Calculated properties

PbGa3Co4 (R-3m) | r²SCAN | largest atomic magnetic moment: 1.14 Bohr magnetons | magnetization: 0.00 T | abs(P(EF)): 0.00 % | ferromagnetic stabilization energy relative to the lowest competing magnetic order: -10 meV per magnetic atom
Ti2In3FeO10 (P21) | r2SCAN+U | largest atomic magnetic moment: 3.92 Bohr magnetons | magnetization: 0.00 T | ferromagnetic stabilization energy relative to the lowest competing magnetic order: -9 meV per magnetic atom
Fe2CoAl (F-43m) | r²SCAN | largest atomic magnetic moment: 2.77 Bohr magnetons | magnetization: 1.54 T | abs(P(EF)): 56 % | ferromagnetic stabilization energy relative to the lowest competing magnetic order: 102 meV per magnetic atom
GdAlO3 perovskite (Pnma) | r²SCAN | largest atomic magnetic moment: 6.86 Bohr magnetons | magnetization: 0.00 T | ferromagnetic stabilization energy relative to the lowest competing magnetic order: -2 meV per magnetic atom; vs experiment: ordered moment = 6.1 μB (for Gd, below 0.83 of the Néel temperature, neutron diffraction)
MgSc2Th (Fm-3m) | r²SCAN (remark: the magnetic order is undecided) | largest atomic magnetic moment: 0.41 Bohr magnetons | magnetization: 0.18 T | abs(P(EF)): 7 % | ferromagnetic stabilization energy relative to the lowest competing magnetic order: 0.0 meV per magnetic atom
HgRh15Mn16Si16 (Cm) | r²SCAN | largest atomic magnetic moment: 3.82 Bohr magnetons | magnetization: 1.05 T | abs(P(EF)): 32 % | ferromagnetic stabilization energy relative to the lowest competing magnetic order: 15 meV per magnetic atom
GaCa (R-3m) | r²SCAN (remark: the magnetic order is undecided) | largest atomic magnetic moment: 0.01 Bohr magnetons | magnetization: 0.01 T | abs(P(EF)): 17 %
Ca2CrSbO6 (P21/c) | r2SCAN+U | largest atomic magnetic moment: 2.44 Bohr magnetons | magnetization: 0.30 T | ferromagnetic stabilization energy relative to the lowest competing magnetic order: 3 meV per magnetic atom; vs experiment: ordered moment = 2.6 μB (for Cr, low-temperature neutron powder diffraction), saturation moment per atom = 0.236 μB (powder, 5 K, magnetometry)
CuSrO2 (Cmcm) | r2SCAN+U | largest atomic magnetic moment: 0.58 Bohr magnetons | magnetization: 0.00 T | ferromagnetic stabilization energy relative to the lowest competing magnetic order: -158 meV per magnetic atom
MgMnZr2O6 (R3) | r2SCAN+U | largest atomic magnetic moment: 4.22 Bohr magnetons | magnetization: 0.00 T | ferromagnetic stabilization energy relative to the lowest competing magnetic order: -3 meV per magnetic atom
AlVMn2 (Fm-3m) | r²SCAN | largest atomic magnetic moment: 3.29 Bohr magnetons | magnetization: 0.88 T | abs(P(EF)): 12 %; vs experiment: ordered moment = 1.5 μB (L21, for Mn, 298 K, neutron powder diffraction), saturation moment per atom = 0.485 μB (full Heusler, 5 K, magnetisation)
Fe4Al3Si (C2/m) | r²SCAN | largest atomic magnetic moment: 1.90 Bohr magnetons | magnetization: 0.00 T | abs(P(EF)): 0.00 % | ferromagnetic stabilization energy relative to the lowest competing magnetic order: -31 meV per magnetic atom
V3Ti2Li4O10 (P-1) | r2SCAN+U (remark: the magnetic order is undecided) | largest atomic magnetic moment: 1.75 Bohr magnetons | magnetization: 0.00 T | ferromagnetic stabilization energy relative to the lowest competing magnetic order: -68 meV per magnetic atom
Fe5GaAl2 (I4/mmm) | OFR2 | largest atomic magnetic moment: 2.25 Bohr magnetons | magnetization: 0.63 T | abs(P(EF)): 29 % | ferromagnetic stabilization energy relative to the lowest competing magnetic order: 8 meV per magnetic atom
AlFe2B2 MAB phase | r²SCAN | largest atomic magnetic moment: 1.56 Bohr magnetons | magnetization: 0.77 T | abs(P(EF)): 77 % | ferromagnetic stabilization energy relative to the lowest competing magnetic order: 15 meV per magnetic atom; vs experiment: ordered moment = 1 μB (orthorhombic AlFe2B2 type, powder, for Fe, magnetometry), net moment = 0.48 μB/atom (at 2 K, by magnetometry, on a single crystal)
V6Si5 (Ibam) | r²SCAN | largest atomic magnetic moment: 0.90 Bohr magnetons | magnetization: 0.11 T | abs(P(EF)): 16 % | ferromagnetic stabilization energy relative to the lowest competing magnetic order: 10 meV per magnetic atom
α-cobalt metavanadate | r2SCAN+rVV10 | largest atomic magnetic moment: 2.48 Bohr magnetons | magnetization: 0.00 T | ferromagnetic stabilization energy relative to the lowest competing magnetic order: -2 meV per magnetic atom; vs experiment: ordered moment = 4.77 μB (for Co, 4 K, neutron powder diffraction), saturation moment per atom = 0.5 μB (powder, in a saturating field, 2 K, SQUID-VSM)
Ni2Pt5Si (Pbam) | r²SCAN | largest atomic magnetic moment: 1.02 Bohr magnetons | magnetization: 0.00 T | abs(P(EF)): 0.00 % | ferromagnetic stabilization energy relative to the lowest competing magnetic order: -22 meV per magnetic atom
FeDyBr (R-3m) | r²SCAN (remark: 4f moments left out; the magnetic order is undecided) | largest atomic magnetic moment: 1.73 Bohr magnetons | magnetization: 0.19 T | abs(P(EF)): 67 % | ferromagnetic stabilization energy relative to the lowest competing magnetic order: 0.0 meV per magnetic atom
Ni2Te4Br (Cmcm) | r2SCAN+rVV10 (remark: the magnetic order is undecided) | largest atomic magnetic moment: 0.44 Bohr magnetons | magnetization: 0.07 T | abs(P(EF)): 53 % | ferromagnetic stabilization energy relative to the lowest competing magnetic order: 4 meV per magnetic atom
NbBr2 (C2/m) | r2SCAN+rVV10 | largest atomic magnetic moment: 0.22 Bohr magnetons | magnetization: 0.00 T
perovskite gadolinium orthogallate | r2SCAN+rVV10 | largest atomic magnetic moment: 6.86 Bohr magnetons | magnetization: 0.00 T | ferromagnetic stabilization energy relative to the lowest competing magnetic order: -2 meV per magnetic atom
cupric oxide (CuO) (P42/mmc) | r²SCAN | largest atomic magnetic moment: 0.58 Bohr magnetons | magnetization: 0.00 T | ferromagnetic stabilization energy relative to the lowest competing magnetic order: -39 meV per magnetic atom; vs experiment: CuO (monoclinic tenorite, AF1 collinear AFM phase, C2/c): ordered moment = 0.68 μB (for Cu, neutron diffraction)
Sn6Mn6La (P6/mmm) | r²SCAN (remark: the magnetic order is undecided) | largest atomic magnetic moment: 3.85 Bohr magnetons | magnetization: 0.94 T | abs(P(EF)): 34 % | ferromagnetic stabilization energy relative to the lowest competing magnetic order: 3 meV per magnetic atom